First-principles data

[r²SCAN] LiNbO3-type MgTiO₃, Na_Ti, 1 in 8: unit-cell edge length a = 5.101 Å, lattice constant c = 13.99 Å, average distance from the dopant site to its 3 nearest neighbors = 2.232 Å, ΔV/V (per-atom volumes) = 3.129 %
[vdW-DF-cx] La₄Ti₃O₁₂ (lanthanum titanium oxide) (R-3, rhombohedral), In_Ti (site 2 of 2), 1 in 6: net spin magnetic moment per cell = 1 μB, maximum local spin moment = 0.249 μB
[LDA] Zr2NiP2 (P63/mmc), (10-10) surface, 9.7 Å film (remark: doubtful: it includes the strain energy of another functional's geometry): surface formation energy = 2.56 J/m2
[r²SCAN] CaCuZnAl intermetallic (R3m, rhombohedral), (11-20) slab, 6.4 Å film: electronic density of states near the Fermi level (within about 0.2 eV) = 0.513 states/eV per atom
[HSE06] CdZn2S2Se (P63mc): calculated min. direct gap = 2.406 eV
[TASK] KLiRhF₆ (potassium lithium rhodium fluoride) (P312, trigonal), Hᵢ (q = 0), 27-atom cell: net spin magnetic moment per cell = 2 μB, maximum local spin moment = 0.683 μB
[PBEsol] In₃Ga₃As₄Sb₂ (Pmm2, orthorhombic), P_Sb (next to 4 In), 1 in 4: substitution energy = -0.50 eV
[HSE06] TiS₂ (titanium sulfide) (I4₁/amd, tetragonal), Zr_Ti, 1 in 8: calculated largest gap near E_F = 0.350 eV, calculated E_gap (HOMO-LUMO) = 0.350 eV; vs measured: undoped TiS2 (P-3m1): band gap 0.2 eV (approximate, degenerate semiconductor)
[LDA] Ni₃AuInBi intermetallic (P3m1, trigonal), (11-20) slab, 8.8 Å film (remark: doubtful: it includes the strain energy of another functional's geometry): surface formation energy = 1.05 J/m2
[EAM (force field)] TiTa intermetallic (Cmmm, orthorhombic), (100) slab, 9.3 Å film: surface formation energy = 1.65 J/m2
[PBEsol] HfSnPtS6, Al substituting for Pt in a sheet, 1 in 4: substitution energy = -0.68 eV
[HISS] NbW₂Mo intermetallic (Immm, orthorhombic), (010) slab, 9.0 Å film (remark: doubtful: it includes the strain energy of another functional's geometry): surface formation energy = 3.59 J/m2
[MACE-MPA-0 (machine-learned potential)] BaCoTaO5 (C2/c) (remark: without LO-TO splitting): highest phonon wavenumber at q = 0 (without LO–TO splitting) = 856 cm^-1
[PBEsol] YbCrO3 (Pnma): unit-cell edge length b = 7.408 Å; vs measured: a = 5.489, b = 7.471, c = 5.183 Å (powder, X-ray diffraction, on the paper's own axes)
[HSE06] Ga4AlSb5 (I-4m2), (100) surface, 6.5 Å film: electron affinity = 4.49 eV
[PBEsol] Ag₃Cu₄ intermetallic (I4/mmm, tetragonal), (100) slab, 7.1 Å film: E_vac − E_F = 4.37 eV
[PBEsol] Ti₅MnRh₄ intermetallic (P4/mmm, tetragonal), (110) slab, 6.3 Å film (remark: doubtful): spin polarization ratio near the Fermi energy = -9.41 %
[MS-PBEl] B2 PdAl (Pm-3m), Hf substituting for Pd, 1 in 16 (remark: doubtful: it includes the strain energy of another functional's geometry): substitution energy = 2.60 eV
[PBEsol] CuAl5 (P-3m1), Ge substituting for Al (site 3 of 3), 1 in 20: substitution energy = 0.34 eV
[LDA] Sc₄IrCo₂ intermetallic (R-3m, rhombohedral), Ir_Sc (q = 0) (11-fold site), 28-atom cell: electronic density of states near the Fermi level (within about 0.4 eV) = 0.669 states/eV per atom
[r²SCAN] In₂AsSb (Cm, monoclinic): unit-cell edge length a = 7.758 Å, unit-cell edge length b = 4.479 Å, lattice constant c = 29.41 Å
[HSE06] IrRhZn₄Si₂ (iridium rhodium zinc silicide), (11-20) thin film, about 8 Å thick: E_vac − E_F = 4.90 eV
[HSE06] La₂RhCo₃As₄ (lanthanum rhodium cobalt arsenide) (C222, orthorhombic): electronic density of states near the Fermi level (within about 0.4 eV) = 0.374 states/eV per atom, spin polarization ratio near the Fermi energy = -5.30 %, maximum local spin moment = 1.881 μB
[PBEsol] Hf₃NbAl₈ intermetallic (R3m, rhombohedral), V_Al (q = 0) (site 2 of 4), 48-atom cell, from the pure elements: energy of formation = 1.06 eV